Al3Cu (No. 123) was studied in PET-OMat-S (machine-learned potential), where its volume equals 14.9 Å³ per atom. AlAuNa2Cl6 (No. 123) was studied in PET-MAD-S 1.6 (machine-learned potential), where its volume equals 25.5 Å³ per atom. Within GFN1-xTB (tight binding), graphite (carbon) (No. 194) (-1% equibiaxial strain in (0001)) is found to have a volume of 8.4 Å³ per atom. As measured, unstrained C (P63/mmc) has a volume of 8.82 Å³/atom (diffraction). Within LDA, lautite (CuAsS) (Pnma) is found to have a volume of 18.5 Å³ per atom. As measured, it has a volume of 19.37 Å³/atom (diffraction). Within SCAN, Li6SbBi (No. 166) (+1% equibiaxial strain in (0001)) is found to have a volume of 18.3 Å³ per atom. Within BLYP, GaScYN3 (No. 44) is found to have a volume of 12.6 Å³ per atom. Within PET-OMAD-S (machine-learned potential), MgZnPI (P3m1) (at 2 GPa) is found to have a volume of 26.1 Å³ per atom. vacancy-ordered double perovskite potassium hexabromostannate (No. 225) (+0.75% equibiaxial strain in (001)) was studied in GGA-PBEsol, where its volume equals 32.5 Å³ per atom. Within LDA, CsPbBrCl2 (P4/mmm) (-2% biaxial strain in the (100) plane) is found to have a volume of 34.1 Å³ per atom. Within PW91, rock-salt PbSe (Fm-3m) is found to have a volume of 29.8 Å³ per atom. In experiments on it, the volume is 28.71 Å³/atom (diffraction). SnZnS2 (No. 99) was studied in rev-vdW-DF2, where its volume equals 22.4 Å³ per atom. ordered W0.25Mo0.75Se2 (No. 25) (uniaxially strained by +0.75% along [100]) was studied in rev-vdW-DF2, where its volume equals 20.6 Å³ per atom. La2TiO5 (Pnma) was studied in GGA-PBE, where its volume equals 15.7 Å³ per atom. In experiments on La2TiO5 (Pnma), the volume is 15.47 Å³/atom (diffraction). Within AM05, NiPd (No. 187) (+1.5% equibiaxial strain in (10-10)) is found to have a volume of 12.9 Å³ per atom. Within GGA-PBEsol, InBN2 (No. 160) is found to have a volume of 10.4 Å³ per atom. Within PET-MAD-S 1.6 (machine-learned potential), ordered Ga0.5Al0.5Sb (No. 8) is found to have a volume of 24.1 Å³ per atom. Within PET-OMat-S+D3(BJ) (machine-learned potential), AlBN2 (No. 25) is found to have a volume of 11.8 Å³ per atom. GeZr2SiO8 (No. 44) was studied in rigid-ion Morse (force field), where its volume equals 10.8 Å³ per atom. face-centered cubic iridium (at p = 5 GPa) was studied in MEAM (force field), where its volume equals 14.0 Å³ per atom. Measurements on Ir (Fm-3m) at ambient pressure find a volume of 14.15 Å³/atom (diffraction). ZnCdMg2O4 (No. 123) was studied in AM05, where its volume equals 10.7 Å³ per atom. NiLi2As2 (No. 63) was studied in GGA-PBE, where its volume equals 16.8 Å³ per atom. HfPtS2Se2 (P3m1) (+1% uniaxial strain along [1-100]) was studied in r2SCAN+D3(BJ), where its volume equals 22.4 Å³ per atom. Within SevenNet-l3i5 (machine-learned potential), TiZrSr2O6 (No. 123) is found to have a volume of 13.6 Å³ per atom. Ag (Fm-3m) was studied in r²SCAN, where its volume equals 17.3 Å³ per atom. When Ag (Fm-3m) is measured, the volume is 17.05 Å³/atom (293 K, diffraction). Within GFN1-xTB (tight binding), HfSi3C4 (P3m1) is found to have a volume of 12.5 Å³ per atom. Sc6GaC2Bi (No. 123) (uniaxially strained by +3% along [001]) was studied in PET-MAD-S 1.6 (machine-learned potential), where its volume equals 18.7 Å³ per atom. Within PET-OMAD-S (machine-learned potential), orthorhombic CsPbBr3 (Pnma) (-2.4% biaxial strain in the (001) plane) is found to have a volume of 35.7 Å³ per atom. Experimentally, unstrained CsPbBr3 (Pnma) has a volume of 39.66 Å³/atom (293 K, diffraction). Sc3B2N5 (C2/m) was studied in GGA-PBE, where its volume equals 10.3 Å³ per atom. ReW3 (No. 71) (uniaxially strained by +1.5% along [001]) was studied in MACE-MPA-0 (machine-learned potential), where its volume equals 15.8 Å³ per atom. Within revPBE, NbTaK2O6 (No. 38) is found to have a volume of 21.0 Å³ per atom. zinc-blende iron mononitride (+1.2% equibiaxial strain in (001)) was studied in PET-MAD-S 1.6 (machine-learned potential), where its volume equals 9.3 Å³ per atom. Experimentally, unstrained FeN (F-43m) has a volume of 9.99 Å³/atom (diffraction). In7Pt3 (No. 229) was studied in SevenNet-0 (machine-learned potential), where its volume equals 22.2 Å³ per atom. In the lab, In7Pt3 (Im-3m) shows a volume of 20.95 Å³/atom (293 K, diffraction).